- zinc-blende InSb (F-43m), (110) surface, 9.4 Å film: PBE CBM depth below vacuum 3.88 eV; vs lab value: electron affinity 4.59 eV (single crystal, (110) face, photoelectric threshold minus gap)
- trigonal F6GeK2, (10-10) face, 14.6 Å thick film: RPBE CBM depth below vacuum 0.78 eV
- ordered Hf0.5Zr0.5S2, isolated sheet: SCAN CBM depth below vacuum 5.23 eV
- Ga8SSe5Te2, isolated sheet: PBEsol+D3(BJ) CBM depth below vacuum 3.76 eV
- CdI2-type GeI2 (P-3m1), sheet, 2 layers: rev-vdW-DF2 CBM depth below vacuum 3.96 eV
- HfS4Sn (#74), (110) face, 10.3 Å thick film: PBE0@PBE CBM depth below vacuum 4.52 eV
- PPbTe3, Se incorporated on the P sublattice (Se_P) in a sheet, 1 out of 6: r²SCAN CBM depth below vacuum 4.58 eV
- PtS2Se2Zr (#6), isolated sheet, 1-layer-thick film: LDA (remark: doubtful) CBM depth below vacuum 5.48 eV
- ordered InP0.5Sb0.5 (#156), (11-20) face, 8.7 Å thick film: PBEsol CBM depth below vacuum 3.88 eV
- Al2As2GaP (#44), (010) face, 12.0 Å thick film: PBE+SOC CBM depth below vacuum 4.13 eV
- SiGe (R-3m), (11-20) surface, 7.9 Å film, hydrogen-capped: HSE06@PBE CBM depth below vacuum 3.12 eV
- ordered W0.5Mo0.5Se2 (#51), isolated sheet, 1-layer-thick film: HSE06@PBE CBM depth below vacuum 3.30 eV
- SnSeS, (110) film, about 8 Å thick ({100} on the underlying cubic axes), with Te for the outermost S: r²SCAN CBM depth below vacuum 4.90 eV
- Cs2HgO2 (I4/mmm), (110) surface, 6.4 Å film: PBE CBM depth below vacuum 1.37 eV
- As2CdSi (#160), (11-20) face, 8.3 Å thick film: PBE CBM depth below vacuum 4.52 eV; vs lab value: As2CdSi (chalcopyrite, I-42d): electron affinity 3.85 eV
- SnSiO4 (C2221), (110) surface, 10.5 Å film: revPBE+D3(BJ) CBM depth below vacuum 6.06 eV
- Mg4CdO5 (Immm), (010) surface, 6.6 Å film: PBE+D3 CBM depth below vacuum 2.68 eV
- antifluorite Mg2Sn (#225), (110) face, 4.8 Å thick film: PBEsol CBM depth below vacuum 3.30 eV
- ordered InAs0.5Sb0.5 (#156), (11-20) face, 9.0 Å thick film: PBEsol+D3(BJ) CBM depth below vacuum 4.09 eV
- HfS2, sheet: PBE CBM depth below vacuum 5.13 eV
- BiHfSbSr (#160), (11-20) face, 4.3 Å thick film: optB88-vdW CBM depth below vacuum 3.51 eV
- zabuyelite (CLi2O3), (001) face, 8.7 Å thick film: RPBE CBM depth below vacuum 0.99 eV
- alpha-GeS, isolated sheet, 1-layer-thick film: HSE06@PBE CBM depth below vacuum 3.02 eV; vs lab value: GeS (Pnma): electron affinity 4.11 eV (photoemission ionisation energy minus band gap)
- ordered Ga0.5Al0.5P (#160), (11-20) face, 11.7 Å thick film: LAK CBM depth below vacuum 4.12 eV